First-principles data

TlCdF3 fluoroperovskite (Pm-3m, cubic) was studied in r2SCAN, where its optical dielectric constant equals 3.04, its lowest zone-centre optical mode frequency equals -45 1/cm and its ω_max(Γ) with LO–TO splitting equals 464 1/cm.
Experimentally, V2O5 (Pmmn) has an electronic permittivity of 4. Within r2SCAN, zeta-V2O5 is found to have an optical dielectric constant of 5.11.
When NaI (NaCl structure, Fm-3m) is measured, the electronic permittivity is 2.91 (square of refractive index). NaI (F-43m, cubic) was studied in r2SCAN, where its optical dielectric constant equals 2.54.
Rb2PbGeBr6 (Pc, monoclinic) was studied in r2SCAN, where its optical dielectric constant equals 3.82, its lowest zone-centre optical mode frequency equals 20 1/cm and its ω_max(Γ) with LO–TO splitting equals 217 1/cm.
Within HSE06, CsClF2 (R-3m, rhombohedral) is found to have an optical dielectric constant of 1.95, a lowest zone-centre optical mode frequency of 50 1/cm and an ω_max(Γ) with LO–TO splitting of 579 1/cm.
IrBiAs (P21/c, monoclinic) was studied in r2SCAN, where its optical dielectric constant equals 29.42, its lowest zone-centre optical mode frequency equals 70 1/cm and its highest vibrational frequency equals 283 1/cm.
Ca(SCN)2 (P-421m, tetragonal) was studied in r2SCAN, where its optical dielectric constant equals 3.38, its lowest zone-centre optical mode frequency equals 45 1/cm and its ω_max(Γ) with LO–TO splitting equals 2115 1/cm.
Measurements on SnS (Pnma) find an electronic permittivity of 19 (single crystal, along b, 300 K, oscillator fit to polarised far-infrared reflectivity). Within r2SCAN, herzenbergite (SnS) is found to have an optical dielectric constant of 12.73.
ordered TlBa0.5Sr0.5F3 (P4mm, tetragonal) was studied in HSE06, where its optical dielectric constant equals 2.62, its minimum optical vibrational frequency equals 29 1/cm and its highest vibrational frequency equals 350 1/cm.
KBi2O2Cl3 (Cmcm, orthorhombic) was studied in r2SCAN, where its optical dielectric constant equals 4.15, its lowest zone-centre optical mode frequency equals 31 1/cm and its ω_max(Γ) with LO–TO splitting equals 529 1/cm.
K3Sc(BO3)2 (P-3m1) was studied in r2SCAN, where its optical dielectric constant equals 2.78, its minimum optical vibrational frequency equals 105 1/cm, its ω_max(Γ) with LO–TO splitting equals 1339 1/cm and its polar coupling factor 1/ε(∞) − 1/ε(0) equals 0.236.
Within r2SCAN, ThGe2O6 (R32, rhombohedral) is found to have an optical dielectric constant of 4.50, a minimum optical vibrational frequency of 30 1/cm, an ω_max(Γ) with LO–TO splitting of 838 1/cm and a spectral width with ε′ < 0 between 770 and 1250 cm⁻¹ of 0 1/cm.